Calculations on CrAl₅ (P6₃22, No. 182) with PBEsol yield an elastic stiffness constant C33 of 264.8 GPa, an elastic stiffness constant C44 of 99.29 GPa, a ν_VRH of 0.194, a polycrystalline longitudinal sound velocity of 8.166 km/s, a shear sound speed (polycrystalline) of 5.030 km/s and a Θ_D (elastic) of 678.7 K. Calculations on GaB₃As₄ (P-3m1, No. 164) with PBEsol yield a density of states within about 0.2 eV of the Fermi energy of 0.281 states/eV per atom. Calculations on NiCN₂ (nickel carbodiimide) (P-6m2, No. 187) (external pressure of 4 GPa) with r2SCAN yield a magnetization M of 0.00 μB/atom. When ZrC (Fm-3m) is measured, the volume is 12.98 Å³/atom (298 K, diffraction). Calculations on rocksalt zirconium carbide with PET-OMAD-S (machine-learned potential) yield an average volume per atom of 12.7 A^3/atom.